compound & symmetry & system & method & result & measured \\
\hline
LaCu2Ge2 (lanthanum copper germanide) & I4/mmm & - & DFT (PBEsol) & N(E) within ~0.2 eV of EF 0.284 states/eV per atom; orientationally averaged unscreened plasma frequency 5.006 eV; Drude plasma frequency for light polarized in the basal plane 4.877 eV; ħω_p,c 5.254 eV; ρ0λ averaged over transport directions 15.29 10⁻¹⁶ Ω m²; basal-plane resistivity scaling figure of merit (ρ0λ) 16.74 10⁻¹⁶ Ω m² & - \\
MoV3C4 (molybdenum vanadium carbide) & Pmm2 & - & HSE06 hybrid DFT & V/N 11.4 Å^3/atom & - \\
Rh-Co compound RhCo7 & Fm-3m & - & r2SCAN meta-GGA & net magnetic moment μ 1.78 μB per atom & - \\
Ba2AgO2I & R-3m & - & r2SCAN meta-GGA & effective mass of electrons 0.88 m_0 & - \\
TiNbO4 (titanium niobium oxide) & I-4m2 & - & DFT (PBEsol) & unit cell dimension a 3.901 Å; c 9.568 Å; calculated density 4.670 g/cm^3; nearest-neighbor distance averaged over all atoms 1.987 Å; shortest Ti–neighbor distance in the first coordination shell 1.987 Å; maximum distance from Ti to its first-shell neighbors 2.009 Å & - \\
Ta & Im-3m & +1.2% uniaxial strain along [111] & spline MEAM (force field) & V/N 18.4 Å^3/atom & unstrained Ta (Im-3m): volume = 18.06 Å³/atom (diffraction) \\
ZnTa3B8 (zinc tantalum boride) & P6/mmm & - & r2SCAN meta-GGA & N(E) within ~0.4 eV of EF 0.230 states/eV per atom & - \\
HgMg3Se3Te & P3m1 & +2.4% biaxial strain in the (11-20) plane & HSE06 hybrid DFT & lowest q = 0 optical phonon frequency ν_opt (minus sign if imaginary) 26.95 cm^-1 & - \\